Calculated properties

| compound | space group | case | lab value | method | remark | result |
|---|---|---|---|---|---|---|
| LaAlSb₂S₆ | No. 160 | - | - | HSE06+D3(BJ) | - | calculated E_g^dir 1.316 eV; orientationally averaged effective hole mass (harmonic average) 0.958 mₑ |
| In₅As₄Sb | No. 160 | at a pressure of 1 GPa | - | r2SCAN0 | - | calculated E_g^dir 0.773 eV |
| β-GaSe | No. 194 | initial space group P63/mmc | smallest direct gap = 1.97 eV (powder, diffuse reflectance) | r2SCAN+D3(BJ) | - | calculated E_g^dir 1.447 eV |
| SrInClBr₂ | No. 11 | (001) in-plane biaxial strain of +2.4% | - | HSE12s | - | calculated E_g^dir 3.727 eV |
| Ra₂ZrSnO₆ | No. 225 | - | - | r2SCAN | - | calculated E_g^dir 4.451 eV |
| HfZr₃Br₈ | No. 160 | lattice fixed to that of HfZr₃Cl₈ | - | rVV10 | - | calculated E_g^dir 0.439 eV |
| RbSrRhF6 | P312 | - | - | r2SCAN-L | - | calculated E_g^dir 2.204 eV |
| GeSe | No. 166 | - | GeSe (orthorhombic layered, Pnma): smallest direct gap = 1.21 eV (300 K, photoreflectance) | MVS | doubtful: the gap is so narrow that the bands may be crossed or inverted | calculated E_g^dir 0.466 eV |
| Pt₂SeS | No. 69 | uniaxial ε_[100] = -2.25%, ε_⊥ = 0 | - | r2SCAN | - | calculated E_g^dir 0.505 eV |
| Al₂B₃N₅ | No. 160 | at a pressure of 10 GPa | - | evGW0@PBEsol | - | calculated E_g^dir 5.321 eV |
| Rb5HBr3F | Cm | on the lattice of Cs5HBr3F | - | RS-DDH | - | calculated E_g^dir 6.065 eV |
| LuO₂ | No. 12 | - | - | HSE06 | - | calculated E_g^dir 5.963 eV |
| In₄Al₃P₆As | No. 8 | - | - | HSE06 | - | calculated E_g^dir 2.216 eV |
| LaCu2BiO2Te2 | P4mm | - | - | HSE06 | - | calculated E_g^dir 0.758 eV |
| Bi₂O₂S | No. 164 | (0001) in-plane biaxial strain of +1% | - | DD-r2SCANH | - | calculated E_g^dir 2.778 eV |
| β-BeO | - | - | BeO (P63mc): band gap = 10.6 eV | HSE06 | - | calculated E_g^dir 9.192 eV |
| TiMnCoGe | No. 216 | - | - | B3PW91 | - | calculated E_g^dir 1.709 eV |
| BaPb₂V₆O₁₈ | No. 5 | [001], [010] shear strain component = +3% | - | LDA | - | calculated E_g^dir 2.728 eV |
| tetrarooseveltite (BiAsO₄) | - | (110) in-plane biaxial strain of -1.5% | - | HSE06 | - | calculated E_g^dir 4.482 eV |
| Ga₂C | No. 194 | lattice fixed to that of Al₂C | - | r2SCAN | doubtful: the gap is so narrow that the bands may be crossed or inverted | calculated E_g^dir 1.851 eV |
| Ca₄BiSe₂I | No. 139 | lattice fixed to that of Ca₄BiTe₂I | - | LDA | - | calculated E_g^dir 1.111 eV |
| AlIn₃P₄ | No. 215 | ε_[111] = -1%, uniaxial | AlIn3P4 (alloy, P63mc): band gap = 2.05 eV (nanostructure, 300 K, cathodoluminescence) | WC | - | calculated E_g^dir 1.066 eV |
| MgPb₅SSe₅ | No. 10 | (001) in-plane biaxial strain of +4.5% | - | r2SCAN | - | calculated E_g^dir 0.709 eV |
| layered perovskite Sr₂TiO₄ | - | [100], [001] shear strain component = +4.5% | - | HSE06 | - | calculated E_g^dir 3.616 eV |
| Lu2B2O4SeS | Cm | - | - | PBEsol | - | calculated E_g^dir 3.061 eV |
| 10H-SiC | No. 156 | at a pressure of 16 GPa | SiC (cubic, F-43m) at ambient pressure: smallest direct gap = 6.0 eV (300 K) | HSE06 | - | calculated E_g^dir 4.175 eV |
| PbGe₂Te₃ | No. 8 | - | - | HSE06 | - | calculated E_g^dir 1.198 eV; orientationally averaged effective hole mass (harmonic average) 0.201 mₑ |
| Ag₂Ga₂SSe₃ | No. 5 | (001) in-plane biaxial strain of +1.6% | - | LDA | - | calculated E_g^dir 0.433 eV |
| BeHgS₂ | No. 8 | (001) in-plane biaxial strain of -0.75% | - | M06-2X | - | calculated E_g^dir 4.626 eV |
| LaYCN2O2 | P3m1 | at 20 GPa | - | LDA | - | calculated E_g^dir 3.887 eV |
| SnGe₅N₈ | No. 216 | (001) in-plane biaxial strain of -0.8% | - | LDA | - | calculated E_g^dir 2.199 eV |
| Mg₂SiO₄ | No. 36 | - | Mg2SiO4 (forsterite, Pnma): optical gap = 7.5 eV (single crystal, onset of absorption, possibly excitonic, band gap may be higher, optical transmission) | SCAN+rVV10 | - | calculated E_g^dir 5.757 eV |